Calculated properties

Compound  Symmetry  System  Theory  Computed smallest valence-to-conduction band gap at the same k-point [eV]  experimental value
Ca2Pb intermetallic  Pnma, orthorhombic  (100) face, 14.7 Å film  HSEsol  0.861  bulk Ca2Pb (Pnma): band gap 0.46 eV (temperature dependence of resistivity)